Computed values

Compound  Space group  Case  Theory  Remark  Result  lab value
Cu3PTe4  P-43m, No. 215  -  MACE-MPA-0 (machine-learned potential)  -  bulk modulus 45 GPa  -
Nb3MoC2N2  P3m1, No. 156  -  PET-OMat-S (machine-learned potential)  -  volume 10.9 Å³/atom  -
Cs3O4F  I4/mmm  at 4 GPa  r2SCAN meta-GGA  -  calculated band gap 0.00 eV  -
ZnAl4As4Se  R3m, No. 160  -  DFT (PBEsol)  -  elastic constant C13 37.79 GPa; elastic constant C33 135.2 GPa; elastic constant C44 32.80 GPa; Poisson's ratio (Hill average) 0.275; longitudinal speed of sound in a polycrystal 5.457 km/s; transverse speed of sound in a polycrystal 3.041 km/s  -
alpha-vanadium(V) oxide  Pmmn, No. 59  shear strain of +1.5% between the [001] and [010] directions  r2SCAN meta-GGA  -  calculated smallest direct gap 2.319 eV  unstrained V2O5 (Pmmn): smallest direct gap 2.3 eV (powder, diffuse reflectance)
ordered In0.8Ga0.2Sb  I-4, No. 82  -  mBJ  -  mean electron mass 0.02 m_e  -
CrFe4Rh  F-43m  +2.25% biaxial strain in the (001) plane, other dimensions held  DFT (PBEsol)  doubtful  energy relative to the unstrained cell 15.22 meV/atom; mean in-plane stress, positive in tension 8.986 GPa  -
Si  Pm-3m  -  r2SCAN meta-GGA  -  density of states within about 0.2 eV of the Fermi level 0.395 states/eV per atom; shear modulus (Hill average) 29.23 GPa; Young's modulus (Hill average) 80.08 GPa; elastic constant C11 186.6 GPa; elastic constant C12 60.36 GPa; elastic constant C44 16.44 GPa  Si (Fd-3m): Young's modulus 169 GPa (single crystal, bulk crystal); Si (phase not stated): shear modulus 66.5 GPa (isotropic average)
cubic potassium hexachlorostannate  -  -0.75% axial strain in the [110] direction  DFT (PBEsol)  -  density 2.797 g/cm³; mean distance to the nearest neighbour 2.669 Å; shortest distance from Sn to its first shell of neighbours 2.436 Å; longest distance from Sn to its first shell of neighbours 2.439 Å; mean transverse strain 0.202 %  unstrained K2SnCl6 (cubic, Fm-3m): density 2.71 g/cm³
Ni3In  P63/mmc  -  LDA (VWN)  -  net moment 0.00 μB/atom  -
ZrPd5Zn  P4/mmm  -  r2SCAN meta-GGA  -  volume 16.1 Å³/atom  -
scandium phosphide  P63/mmc, No. 194  optimized from the NiAs prototype  AM05  -  density of states within about 0.2 eV of the Fermi level 0.177 states/eV per atom; mean Fermi velocity 5.073 10⁵ m/s  -